Simulation summary

rock-salt zirconium(III) nitride
functional: revPBE
density of states N(E) averaged over approximately EF ± 0.4 eV: 0.309 states/eV per atom

hexagonal TiMoSe4 (P-6m2), bismuth-for-molybdenum substitution (Bi(Mo)), 1 out of 4
functional: DFT-LDA
remark: doubtful: it includes the strain energy of another functional's geometry
energy of substitution: 4.41 eV

YbMg2Sb2 (P-3m1), (0001) surface, 7.4 Å film
functional: DFT (PBEsol)
surface energy γ: 0.60 J m⁻²

monoclinic Ge4Si3 (Cm), indium-for-germanium substitution (In(Ge)) (site 4 of 8), 1 out of 24
functional: rVV10
remark: doubtful: it includes the strain energy of another functional's geometry
energy of substitution: 0.94 eV

trigonal NbWSe2Te2 (P3m1)
functional: DFT (PBE)
density of states N(E) averaged over approximately EF ± 0.4 eV: 0.458 states/eV per atom

2H-molybdenum(IV) telluride, 2D slab, 1L
functional: vdW-DF-cx
electron affinity (EA): 3.78 eV
measured: MoTe2 (P63/mmc): electron affinity 4.14 eV (film, 5.6 nm, UPS valence edge combined with the Tauc gap)

tetragonal Co3Pd2 (I4/mmm), (110) surface plane, thickness t = 7.4 Å
functional: DFT (PBE)
E_vac − EF: 4.60 eV

Ge5STe4 (Cm), (010) surface, 6.1 Å film
functional: HSE06@PBE
remark: doubtful
computed smallest direct gap: 0.786 eV